{"formula": "CsO3Cl", "sg": "R3m", "case": "+1.5% (11-20) biaxial strain, out-of-plane dimension fixed", "xc": "PBE", "average distance from each atom to its closest neighbor [Å]": 1.871, "shortest Cl–neighbor distance in the first coordination shell [Å]": 1.511, "maximum first-shell Cl–neighbour separation r_max [Å]": 1.511}
{"formula": "AlGe2TaO6", "sg": "Fm-3m", "case": "pressure: 2 GPa", "xc": "PBEsol", "volume per atom [Å^3/atom]": 11}
{"formula": "B11 TiCu", "case": "+1% (100) biaxial strain, out-of-plane dimension fixed", "xc": "WC", "DOS(EF) [states/eV per atom]": 0.634, "mean carrier speed at the Fermi energy [10⁵ m/s]": 3.856}
{"formula": "SnPbSi2O8", "sg": "Pmmm", "xc": "HSE06@PBE", "theoretical direct band gap [eV]": 2.640}
{"formula": "C40 vanadium disilicide", "case": "-4.5% strain along [11-20], no Poisson relaxation", "xc": "PET-OMat-S (machine-learned potential)", "strain energy [meV/atom]": 31.21, "stress along the uniaxial loading direction (positive for tension) [GPa]": -18.50}
{"formula": "GeBiSbTe4", "case": "isolated sheet", "xc": "PBEsol", "frequency of the lowest Γ-point optical mode (negative values denote imaginary frequencies) [cm⁻¹]": 32.27}
{"formula": "potassium zinc telluride (K6ZnTe4)", "sg": "P63mc", "xc": "PBE", "volume per atom [Å^3/atom]": 40}
{"formula": "vanadium cobalt silicide (VCoSi)", "sg": "F-43m", "experimental value": "VCoSi (Pnma): volume 12.23 Å³/atom (293 K, diffraction)", "xc": "PBEsol", "volume per atom [Å^3/atom]": 13}
{"formula": "MgCoO2", "sg": "Pmn21", "case": "+1% biaxial strain in the (010) plane", "xc": "rigid-ion Morse (force field)", "strain energy [meV/atom]": 0.884, "mean in-plane stress (negative in compression) [GPa]": 1.191}
{"formula": "Sn3SiO8", "sg": "C2/m", "case": "cell parameters taken from Ge3SiO8", "xc": "GLLB-SC", "theoretical bandgap energy [eV]": 5.8}
{"formula": "zinc cadmium telluride (ZnCdTe2)", "sg": "P3m1", "case": "under uniaxial strain of -2.25% in the [11-20] direction", "xc": "PBE", "theoretical direct band gap [eV]": 0.543}
{"formula": "AuCoIn2Sn6", "sg": "C2", "xc": "PBEsol", "remark": "doubtful", "density of states within about 0.2 eV of the Fermi energy [states/eV per atom]": 0.456}
{"formula": "lead bismuth tantalum oxide (Pb2BiTaO6)", "sg": "Amm2", "case": "+3.38% [001]/[100] shear strain", "xc": "PBEsol", "hole effective mass (harmonic mean over directions) [m₀]": 0.609, "strain energy [meV/atom]": -0.243, "tangential stress [GPa]": -0.048}
{"formula": "Y2Zr3Al3", "sg": "Amm2", "xc": "SevenNet-0 (machine-learned potential)", "arithmetic mean of the Voigt and Reuss shear moduli [GPa]": 13.58, "Young's modulus (Voigt–Reuss–Hill average) [GPa]": 38.15}
{"formula": "Cr8Fe15C6", "sg": "Fm-3m", "xc": "PBE", "lattice constant a [Å]": 10.46}
{"formula": "germanium monoselenide", "case": "isolated sheet, uniaxial strain of -2% in the sheet plane, transverse to the shortest primitive vector", "xc": "PBEsol", "lattice constant a [Å]": 3.974, "b-axis length [Å]": 3.970, "average distance from each atom to its closest neighbor [Å]": 2.504, "vertical height h between the lowest and highest atoms [Å]": 2.670, "shortest Se–neighbor distance in the first coordination shell [Å]": 2.504, "maximum first-shell Se–neighbour separation r_max [Å]": 2.689}